{"formula": "SrSbAsO6", "sg": "P312, No. 149", "xc": "AM05", "atomic volume [Å³ per atom]": 14}
{"formula": "InAl5N6", "sg": "P31m", "xc": "PET-OMAD-S+D3(BJ) (machine-learned potential)", "E_form [eV per atom]": -1.3}
{"formula": "K", "sg": "Im-3m", "case": "+1% biaxial strain in the (001) plane", "xc": "r2SCAN+rVV10", "atomic volume [Å³ per atom]": 75, "experimental value": "unstrained K (Im-3m): volume = 71.77 Å³/atom (66 K, diffraction)"}
{"formula": "TiCu3Ga4", "sg": "P4/mmm", "xc": "rVV10", "density of states within about 0.2 eV of the Fermi energy [states/eV per atom]": 0.524}
{"formula": "VCrIr3Mn3", "sg": "P-6m2", "xc": "r2SCAN-L", "density of states within about 0.2 eV of the Fermi energy [states/eV per atom]": 1.398}
{"formula": "Li2KPS4", "sg": "I-42m, No. 121", "xc": "r2SCAN", "E_form [eV per atom]": -1.2}
{"formula": "NiAs-type TiAs", "case": "under 2 GPa pressure", "xc": "LDA", "atomic volume [Å³ per atom]": 16}
{"formula": "ZrGeO4", "sg": "I41/a", "xc": "TPSS", "theoretical direct gap E_g,dir [eV]": 4.333}
{"formula": "MgBa2H6", "sg": "P-3m1, No. 164", "xc": "PBEsol", "bulk elastic modulus [GPa]": 43}
{"formula": "BaZn2P2", "sg": "P-3m1", "case": "on the lattice of SrZn2P2", "xc": "PBEsol+SOC", "reciprocal of the direction-averaged inverse hole effective mass [m_e]": 0.220}
{"formula": "Cs3ClBr2", "sg": "P-3m1, No. 164", "xc": "LDA", "remark": "doubtful", "reciprocal of the direction-averaged inverse hole effective mass [m_e]": 1.786}
{"formula": "Cd4S3Te", "sg": "Cm, No. 8", "case": "-0.5% [100] uniaxial strain", "xc": "HSE06", "remark": "without LO-TO splitting", "highest phonon wavenumber at q = 0 (without LO–TO splitting) [cm^-1]": 279}